Simulation summary

According to revPBE, trigonal MgNiO₂ (P3m1) has a largest atomic spin magnetic moment of 1.611 Bohr magnetons.
At the PBEsol level, tetragonal AlPtW₆ (P-4m2) shows a mass per unit volume of 17.86 g cm⁻³, an average nearest-neighbor distance ⟨d_NN⟩ of 2.550 Å, a length of lattice vector a of 4.974 Å, a c lattice constant of 9.961 Å and a ⟨d⟩ from the W site to its 14 NNs of 2.891 Å.
At the SevenNet-l3i5 (machine-learned potential) level, tetragonal AuInO (P4/mmm) (remark: doubtful: it relaxed to a cell whose proportions differ from the given one's by over 8%) shows a lowest optical-branch frequency at the BZ center (negative for an imaginary mode) of -73.27 1/cm.
At the HSE06@PBE level, tetragonal GeSi₁₄Sn (P-4m2) shows a calculated VBM–CBM gap of 0.87 eV.
According to r²SCAN+rVV10, orthorhombic As₄Mo₃Ta (Fmm2) has a near-Fermi-level density of states (DOS, window half-width ≈ 0.4 eV) of 0.480 states/eV per atom.
According to PBE, hexagonal MoN₂Ta (P6₃/mmc) has a near-Fermi-level density of states (DOS, window half-width ≈ 0.2 eV) of 0.337 states/eV per atom.
According to WC, tetragonal CuTiZr (I4mm) has a calculated VBM–CBM gap of 0.00 eV.
According to SevenNet-l3i5 (machine-learned potential), trigonal MgO₃Zn₂ (P3m1) has an E_form of -1.83 eV atom⁻¹.
According to r2SCAN, K2PbCuCl6 (Fm-3m) has a calculated VBM–CBM gap of 0.00 eV.
At the r2SCAN level, monoclinic hafnia (P2₁/c) shows a ⟨d⟩ from the Hf site to its 7 NNs of 2.136 Å.
At the MACE-MPA-0 (machine-learned potential) level, GaB3As4 (P3m1) shows a volume of 15.9 Å^3/atom.
In the lab, Co (Fm-3m) shows a C44 of 92 GPa (298 K) and a Poisson's ratio of 0.337 (β (fcc), 298 K). In the lab, Co (P63/mmc) shows a plasma energy of 3.97 eV (Drude fit by eye to infrared optical constants), a product of resistivity and mean free path of 12.2 10⁻¹⁶ Ω m² (film, by Fuchs' model, Fuchs-Sondheimer fit of resistivity against thickness) and a longitudinal speed of sound of 5.73 km/s (polycrystal). In the lab, Co (cubic close-packed (fcc), nanocrystalline, Fm-3m) shows an ordered moment of 1.8 μB (film, 21.6 nm, for Co, 300 K, SQUID magnetometry). According to PBEsol, cubic cobalt (Fm-3m) has an elastic stiffness c44 of 165.7 GPa, a largest atomic spin magnetic moment of 1.731 Bohr magnetons, a Drude ħω_p (rms average over x, y and z) of 7.688 eV, a ρ_0λ averaged over transport directions of 4.459 10⁻¹⁶ Ω m², a VRH Poisson's ratio of 0.286 and a longitudinal sound speed in the polycrystalline material of 6.502 km s⁻¹.
According to PET-OMat-S (machine-learned potential), WIrO6 (P4/mmm) (-1.2% uniaxial strain along [001]) has a strain energy per atom of 4.213 meV atom⁻¹ and a uniaxial stress σ (positive in tension) of -6.957 GPa.
At the PBE level, Sr5Rh10Co4Si10 (Fmmm) shows a length of lattice vector a of 5.675 Å, a unit cell dimension b of 10.00 Å and a c lattice constant of 34.07 Å.
According to HSE03, V2SSe3 (P3m1) has a calculated VBM–CBM gap of 0.00 eV.
According to PW91, orthorhombic Cu₂RuTi₃ (Pmmn) has a calculated VBM–CBM gap of 0.00 eV.